FeGe2 (space group P4/mmm)
functional: DFT (r2SCAN)
net magnetic moment μ: 0.57 μB/atom

Ni (space group Fm-3m)
functional: DFT (PBEsol)
net magnetic moment μ: 0.60 μB/atom
measured: saturation moment per atom 0.61 μB (fcc, 0 K)

VPtS2Se2 (space group C2/m)
functional: rVV10
net magnetic moment μ: 0.19 μB/atom

Co4GeSi3 (space group Pm)
functional: LAK
net magnetic moment μ: 0.28 μB/atom

AgCuMn2As2 (space group Pm), -1.5% uniaxial deformation along [100]
functional: DFT (PBE)
net magnetic moment μ: 0.00 μB/atom

MgCoO2 (space group Pmn2_1)
functional: AM05
net magnetic moment μ: 0.75 μB/atom

Bi2Mn2O3Se2 (space group I4/mmm)
functional: DFT (PBE)
remark: not the ground state
net magnetic moment μ: 1.00 μB/atom

Mg3Cd3Mn2O8 (space group Pmm2)
functional: DFT (r2SCAN)
remark: not the ground state
net magnetic moment μ: 0.62 μB/atom

L10 NiFe, +1.5% uniaxial deformation along [001]
functional: DFT (PBE)
net magnetic moment μ: 1.63 μB/atom
measured: unstrained Fe0.5Ni0.5 (alloy, Fm-3m): saturation moment per atom 1.69 μB (experimental value quoted from Swartzendruber et al.)

Gd2SeP (space group R-3m), biaxial ε∥ = +0.5%, (0001) plane
functional: DFT (r2SCAN)
net magnetic moment μ: 0.00 μB/atom

Sr2RuPbO6 (space group I4/m), in the Sr2RuSnO6 lattice
functional: DFT (PBEsol)
net magnetic moment μ: 0.21 μB/atom

magnetite (Fe3O4) (space group Fd-3m), under an applied pressure of 2 GPa
functional: DFT (PBE)
net magnetic moment μ: 0.57 μB/atom
measured: Fe3O4 (Fd-3m) at ambient pressure: saturation moment per atom 0.586 μB (approximate)